How well do first-principles methods describe KNaFeSi4O10 (P-1)?

Density
- calculated, r²SCAN+U: 2.77 g/cm³
- measured: 2.78 g/cm³ (fenaksite, calculated from X-ray cell, natural sample)

Volume
- calculated, r²SCAN+U: 13.76 Å³/atom
- measured: 13.89 Å³/atom (diffraction)
- measured: 13.68 Å³/atom (diffraction)
- measured: 13.80 Å³/atom (diffraction)